{"formula": "Ti3NbN4", "sg": "Pm-3m", "xc": "GGA-PBEsol", "B0 [GPa]": 310}
{"formula": "Cu₂PdSn", "sg": "F4̄3m, No. 216", "case": "cell parameters taken from Cu₂NiSn", "xc": "RPBE", "calculated electronic band gap [eV]": 0.00}
{"formula": "NiFe₂Co", "sg": "P6̄m2, No. 187", "xc": "GGA-PBE", "electronic DOS in a window of about ±0.2 eV centered on the Fermi energy [states/eV per atom]": 1.196, "Fermi velocity averaged over the Fermi surface [10⁵ m/s]": 2.260, "spin polarisation near the Fermi level [%]": -65.97, "highest spin moment of any atom [μ_B]": 2.478, "free-carrier plasma energy averaged over all directions [eV]": 5.319, "ħω_p,ab [eV]": 5.451}
{"formula": "Sc₂GaAl", "sg": "Cmmm, No. 65", "case": "(100) plane strained biaxially by +1.6%", "xc": "GGA-PBE", "electronic DOS in a window of about ±0.2 eV centered on the Fermi energy [states/eV per atom]": 0.658, "Fermi velocity averaged over the Fermi surface [10⁵ m/s]": 3.099, "E_strained − E_unstrained [meV/atom]": 3.799, "avg. in-plane stress (+ = tension) [GPa]": 2.006}
{"formula": "γ′-Fe4C", "sg": "Pm-3m", "case": "+1.5% uniaxial strain along [111]", "xc": "GGA-PBE", "electronic DOS in a window of about ±0.2 eV centered on the Fermi energy [states/eV per atom]": 1.052, "spin polarisation near the Fermi level [%]": -69.02, "highest spin moment of any atom [μ_B]": 3.029, "E_strained − E_unstrained [meV/atom]": 0.531, "applied uniaxial stress (σ > 0 for tension) [GPa]": 1.381}
{"formula": "cubic SrRuO3", "sg": "Pm-3m", "xc": "GGA-PBE", "remark": "not the ground state", "atomic volume [A^3/atom]": 12.5, "experimental value": "SrRuO3 (Pnma): volume = 12.08 Å³/atom (diffraction)"}
{"formula": "low quartz (SiO₂)", "xc": "GGA-PBE", "energy difference ΔE with respect to the C2221 phase [meV/atom]": 7.25}
{"formula": "Al2TaNbO8", "sg": "Cm", "case": "+2.4% biaxial strain in the (010) plane, other dimensions held", "xc": "HSE06@PBE", "calculated minimum vertical band gap [eV]": 5.841}
{"formula": "InGa₂As₃", "sg": "C222, No. 21", "xc": "MACE-MPA-0+D3(BJ) (machine-learned potential)", "relative energy E_rel (reference: I4̄m2 ordering) [meV/atom]": 1.666}
{"formula": "Nb2ZrPdSi4", "sg": "Pm", "xc": "rev-vdW-DF2", "heat of formation [eV atom⁻¹]": -0.49}
{"formula": "GeMg₂Se₃", "sg": "P3̄m1, No. 164", "xc": "HSE", "calculated minimum vertical band gap [eV]": 1.816}
{"formula": "InScGaAlO₆", "sg": "R3, No. 146", "xc": "GGA-PBE", "heat of formation [eV atom⁻¹]": -2.40}
{"formula": "Ti₂CO₂", "sg": "I4̄m2, No. 119", "xc": "PBE+D3(BJ)", "remark": "doubtful", "static εr": 19.2}
{"formula": "Sn₄Se₅S₃", "sg": "Cm, No. 8", "case": "(010) plane strained biaxially by +1%", "xc": "r²SCAN", "largest S–ligand distance in the first coordination shell [Å]": 2.613, "strain along the (010) plane normal [%]": -0.444}
{"formula": "ZnCd2F2Br4", "sg": "I4/mmm", "xc": "PBEsol+U", "atomic volume [A^3/atom]": 29.3}
{"formula": "SnZnO₂", "sg": "P2₁/m, No. 11", "xc": "PBE+D3(BJ)", "remark": "without LO-TO splitting", "highest optical phonon frequency at Γ [cm^-1]": 567}
{"formula": "Pb₂SeTe", "sg": "P4̄m2, No. 115", "xc": "HSE", "calculated electronic band gap [eV]": 0.49, "experimental value": "PbSe0.5Te0.5 (alloy, Fm-3m): band gap = 0.3 eV (300 K, optical gap)"}
{"formula": "Cu₆PbO₅", "sg": "I4mm, No. 107", "xc": "GGA-PBE", "atomic volume [A^3/atom]": 12.6}
{"formula": "BaSrZr₂S₆", "sg": "P6̄m2, No. 187", "case": "under 1 GPa", "xc": "revPBE", "atomic volume [A^3/atom]": 25.5}
{"formula": "WTe₂", "case": "sheet, under an in-plane biaxial strain of +1.6%", "xc": "GGA-PBEsol", "E_vac − EF [eV]": 4.54}
{"formula": "BN", "case": "sheet, uniaxial strain εxx = +2.4%, x ∥ shortest lattice vector", "xc": "GGA-PBE", "E_strained − E_unstrained [meV/atom]": 12.87, "2D uniaxial stress σ (positive in tension) [N/m]": 6.243}
{"formula": "VPt₂Se₄Te₂", "sg": "P3̄m1, No. 164", "case": "(0001) plane strained biaxially by +2%", "xc": "PBE+D3(BJ)", "electronic DOS in a window of about ±0.2 eV centered on the Fermi energy [states/eV per atom]": 0.534, "spin polarisation near the Fermi level [%]": 68.55, "highest spin moment of any atom [μ_B]": 1.714, "E_strained − E_unstrained [meV/atom]": 7.306, "avg. in-plane stress (+ = tension) [GPa]": 2.680}
{"formula": "Co₄HfZrSi₄", "sg": "C2/m, No. 12", "case": "uniaxially strained by -0.75% along [001]", "xc": "WC", "calculated electronic band gap [eV]": 0.00}
{"formula": "Ta₂MoN₃", "sg": "P6̄m2, No. 187", "case": "under 4 GPa", "xc": "GGA-PBEsol", "remark": "doubtful: the average over energy may be far from the value at the Fermi level itself, and can even change the other way", "electronic DOS in a window of about ±0.2 eV centered on the Fermi energy [states/eV per atom]": 0.370}